{"formula": "h-scandium nitride", "xc": "GW (G0W0 from PBE)", "calculated lowest direct bandgap [eV]": 2.214, "experimental value": "ScN (rock-salt, Fm-3m): smallest direct gap 2.1 eV"}
{"formula": "O3-RhNaO2", "case": "+1.5% (0001) biaxial strain", "xc": "HSE06", "calculated lowest direct bandgap [eV]": 3.470, "experimental value": "unstrained RhNaO2 (R-3m): band gap 1.8 eV (298 K, UV-vis diffuse reflectance)"}
{"formula": "Al2GaScO6", "sg": "R3, rhombohedral", "xc": "GW (G0W0 from PBE)", "calculated lowest direct bandgap [eV]": 6.779}
{"formula": "Sn3GeSi2N8", "sg": "Pm", "case": "-0.75% uniaxial strain along [010]", "xc": "HSE06@PBE", "calculated lowest direct bandgap [eV]": 2.296}
{"formula": "Zn2MgSe3", "sg": "P3m1, trigonal", "xc": "HSE06@PBE", "calculated lowest direct bandgap [eV]": 2.687}
{"formula": "pyrargyrite silver thioantimonite", "case": "-1.2% (0001) biaxial strain", "xc": "HSE06@PBE", "calculated lowest direct bandgap [eV]": 1.466}
{"formula": "CaSrZr2O6", "sg": "P4/mmm", "xc": "BLYP", "calculated lowest direct bandgap [eV]": 3.662}
{"formula": "SnSi5C6", "sg": "P3m1, trigonal", "xc": "HSE06", "calculated lowest direct bandgap [eV]": 3.505}
{"formula": "wurtzite lithium iodide", "case": "+2.4% (0001) biaxial strain", "xc": "GW (G0W0 from PBE)", "calculated lowest direct bandgap [eV]": 6.269, "experimental value": "LiI (P63mc): optical gap 6.12 eV (film, exciton spectrum)"}
{"formula": "AlScCu2O4", "sg": "P-3m1, trigonal", "xc": "B3LYP", "calculated lowest direct bandgap [eV]": 4.127}
{"formula": "ZnMgSi2N4", "sg": "Pc, monoclinic", "case": "+3.6% shear, axes [010] and [001]", "xc": "PW91", "calculated lowest direct bandgap [eV]": 3.835}
{"formula": "SnBi2MgO6", "sg": "R3, rhombohedral", "xc": "AM05", "calculated lowest direct bandgap [eV]": 3.130}